Computed values

PBEsol+U run on Zn₂Sc₆O (Fm-3m) (remark: without LO-TO splitting) finished: ω_max(Γ) = 455 cm-1
GGA-PBEsol run on MgZn2Te3 (Imm2) finished: calculated E_gap = 1.52 eV
HSE run on Cd₄Hg₂S₃TeSe₂ (Cm), ε_biax = -3.6% in the (001) plane finished: calculated E_g (direct) = 0.547 eV
HISS run on In₃GaSb₄ (P-4m2) finished: calculated E_g (direct) = 0.547 eV
GGA-PBEsol run on Ti₃Al₅ (Fmm2) finished: Debye temperature Θ_D from the average sound velocity = 421.6 K
r²SCAN run on Ge₂AlTaO₆ (R-3m) finished: hole eff. mass (directional harmonic avg.) = 0.704 m₀
GGA-PBEsol run on LaPtNiSn (R3m) (remark: without LO-TO splitting) finished: ω_max(Γ) = 208 cm-1
r²SCAN run on LaZnAl (Imm2) finished: density of states within about 0.4 eV of the Fermi energy = 0.516 states/eV per atom
rVV10 run on NbMnTe₄ (P2/m), fixed IrMnTe₄ cell finished: lowest optical-branch frequency at the BZ center (negative for an imaginary mode) = 59.41 cm-1
HSE run on ZrTa₂PdZn₂ (I4mm) finished: ΔH_f = -0.05 eV per atom
r²SCAN run on boron sulfide (B₂S₃) (Cmc2₁), uniaxial strain ∥ [100]: +1% finished: mean atomic volume = 14.5 Å³ per atom; vs measured: unstrained B2S3 (P21/c): volume = 20.04 Å³/atom (diffraction)
M06-2X run on Th₂As₂Se (P-3m1) finished: calculated E_gap = 2.50 eV